First-principles data

[r2SCAN] Mo2MgO7 (space group P2_1): largest electrons' part of the Pockels coefficient = 0.81 pm/V
[r2SCAN] W2B (space group I4/mcm): theoretical band gap with spin-orbit coupling = 0.00 eV; vs expt.: band gap 0 eV (a metal, no gap)
[PBEsol+SOC] CuHfSiAs (space group P4/nmm): electron phonon coupling lambda = 0.19, three lowest branches share of lambda = 14 %, superconducting temperature = 0.00 K, superconducting temperature anisotropic = 0.00 K, Sommerfeld coefficient with phonon enhancement = 1.8 mJ/(K² mol of formula units), states of both spins at Fermi level = 0.16 per eV per atom
[r2SCAN] Sc2YN3 (space group Immm): nearest neighbours (Sc–N) = 2.24 Å, nearest neighbours (Y–N) = 2.33 Å
[r2SCAN] WNa3O4Cl (space group P4/nmm) (remark: without LO-TO splitting): highest zone-center phonon frequency = 945 cm-1
[r²SCAN+rVV10 and r²SCAN] Tl4SiS4 (space group Cc): strongest infrared line = 493 cm-1, strongest infrared line's intensity = 591 km/mol, total infrared intensity = 3702 km/mol, highest polar longitudinal frequency = 523 cm-1
[r2SCAN] BaSb2O6 (space group P-31m), at 300 K: frequency below which heat is carried (50%) = 74 cm-1, frequency below which heat is carried (90%) = 280 cm-1
[r2SCAN] MoHoO4F (space group P2_1/c): rms displacement along one axis at 298 K (Ho) = 0.073 Å, rms displacement along one axis at 298 K (Mo) = 0.075 Å, rms displacement along one axis at 298 K (O) = 0.102 Å, rms displacement along one axis at 298 K (F) = 0.106 Å
[r2SCAN] PdFeOTe (space group P4/nmm), at 300 kelvin (remark: metallic, and in good metals electrons carry most of the heat; the lattice part leaves out scattering by electrons, so may be too high): lattice thermal conductivity = 3.3 W/(m K), isotopically pure lattice thermal conductivity = 3.3 W/(m K), lattice thermal conductivity in 100 nm grains = 3.0 W/(m K), lattice thermal diffusivity = 1.5 mm²/s, isochoric heat capacity = 2.23 MJ/(m³ K), heat capacity weighted anharmonic linewidth percent of frequency = 4.0
[r²SCAN+rVV10] AlIn4AgTe8 (space group P-42m), at 600 kelvin: lattice thermal conductivity within one 100 nm grain (a) = 0.76 W/(m K), lattice thermal conductivity within one 100 nm grain (b) = 0.76 W/(m K), lattice thermal conductivity within one 100 nm grain (c) = 0.39 W/(m K)
[r2SCAN] CuLaO3 (space group R-3c), at 300 kelvin: median free path (heat carriers) = 2.7 nm, median speed (heat carriers) = 2.6 km/s, median lifetime (heat carriers) = 1.4 ps
[r²SCAN+U] Magnéli phase V7O13 (remark: has imaginary modes; may be too low, without LO-TO splitting): highest phonon frequency = 773 cm-1
[r²SCAN+rVV10] KCsSiSeS2 (space group C2/m), at 300 kelvin: lattice thermal conductivity (a) = 0.66 W/(m K), lattice thermal conductivity (b) = 0.80 W/(m K), lattice thermal conductivity (c) = 0.69 W/(m K)
[r²SCAN+U+rVV10] VOBr (space group Pmmn): rms displacement at 298 K (V, a) = 0.069 Å, rms displacement at 298 K (V, b) = 0.063 Å, rms displacement at 298 K (V, c) = 0.099 Å, rms displacement at 298 K (O, a) = 0.077 Å, rms displacement at 298 K (O, b) = 0.064 Å, rms displacement at 298 K (O, c) = 0.106 Å
[HSE06+SOC] Ta4Sr5O15 (space group P-3m1), conduction-band electrons: highest power factor over relaxation time (300 K) = 6.0 ×10¹⁰ W/(m K² s), highest power factor over relaxation time (600 K) = 20 ×10¹⁰ W/(m K² s), highest power factor over relaxation time (900 K) = 35 ×10¹⁰ W/(m K² s)
[r2SCAN] GaZnCuSe3 (space group Cm), at 300 kelvin: frequency below which heat is carried in 100 nm grains (50%) = 51 cm-1, frequency below which heat is carried in 100 nm grains (90%) = 106 cm-1